Computed values

compound & symmetry & case & method & remark & formation energy [eV atom⁻¹] & experimental value \\
\hline
Ti3TaSe6Te2 & P-6m2 & - & OFR2 & doubtful: it includes the strain energy of another functional's geometry & -0.91 & - \\
MoZr2Ge6 & C222 & - & BLYP & - & -0.15 & - \\
InAl5Rh2Y6Ge4 & Amm2 & - & rev-vdW-DF2 & doubtful: it includes the strain energy of another functional's geometry & -0.86 & - \\
Bi2Se3 & R-3 & - & HSE06 & doubtful: it includes the strain energy of another functional's geometry & -0.35 & Bi2Se3 (R-3m): formation enthalpy = -33.9 kcal/mol (298 K, vapour pressure) \\
Cd3Zn2Se3TeS & Cm & - & PBEsol & - & -0.55 & - \\
Sr2LiAgIn4Pb2 & Amm2 & - & PET-OMat-S (machine-learned potential) & - & -0.33 & - \\
HfIn2Br5I & I4mm & - & LDA & doubtful: it includes the strain energy of another functional's geometry & -1.27 & - \\
Ga5Sb3Se3 & Pmm2 & - & r²SCAN & - & -0.41 & - \\
BiAgSr & P-6m2 & - & PBEsol & - & -0.56 & - \\
VMnSrBaO6 & F-43m & - & TM & doubtful & -2.66 & - \\
PbRhHfLi & F-43m & - & optB88-vdW & - & -0.40 & - \\
Y2ReRu2 & Immm & - & r²SCAN & - & -0.26 & - \\
Y2S2Te & Immm & - & r²SCAN & - & -2.19 & - \\
CdK2Cl2Br2 & I4/mmm & - & r²SCAN & - & -1.77 & - \\
LaCoPtSi2 & P4/nmm & spins ferromagnetic & OFR2 & doubtful: it includes the strain energy of another functional's geometry & -0.92 & - \\
Pt3Rh & P4/nmm & - & r²SCAN & doubtful: it includes the strain energy of another functional's geometry & 0.00 & - \\
Al2Co3Zr & P4/mmm & - & MACE-MPA-0 (machine-learned potential) & - & -0.45 & - \\
FeMn2Ge3 & Cmmm & - & HSE06 & doubtful & 0.06 & - \\
Cd5Hg2Se7 & R3m & - & AM05 & doubtful: it includes the strain energy of another functional's geometry & -0.49 & - \\
SrMg2Te3 & P-3m1 & - & MS2 & doubtful: it includes the strain energy of another functional's geometry & -1.17 & - \\
InMnY & C2/m & - & r²SCAN & - & -0.05 & - \\
AgAuMg & I4mm & - & OFR2 & doubtful: it includes the strain energy of another functional's geometry & -0.32 & - \\
Ti2WCu6 & P6/mmm & - & PBEsol & - & -0.01 & - \\
K2MgZrSe3S & C2/m & C2/m order with 50% unlike pairs & SCAN+rVV10 & doubtful: it includes the strain energy of another functional's geometry & -1.57 & - \\
MgNb2O6 (magnesium niobate) & P-31m & - & HSE06 & - & -2.80 & MgNb2O6 (Pbcn): formation enthalpy = -2576 kJ/mol (powder, DSC heat of reaction of MgO with Nb2O5) \\
Ti2LaBaO6 & P4/mmm & - & MACE-MPA-0 (machine-learned potential) & - & -3.34 & - \\
OsBaF6 & R-3m & - & PBEsol & - & -2.52 & - \\
Zn2Au3Cu3Ba8 & P1 & - & HSE06 & - & -0.31 & - \\
GaFe7N2 & P4/mmm & - & SCAN & doubtful & -0.15 & - \\
C9Cl5N & P-1 & - & rev-vdW-DF2 & doubtful: it includes the strain energy of another functional's geometry & 0.24 & - \\
Ag2Cu3PdSn2 & Pm & - & r2SCAN-L & doubtful: it includes the strain energy of another functional's geometry & -0.01 & - \\
SnInCu & R3m & - & SevenNet-0 (machine-learned potential) & - & 0.09 & - \\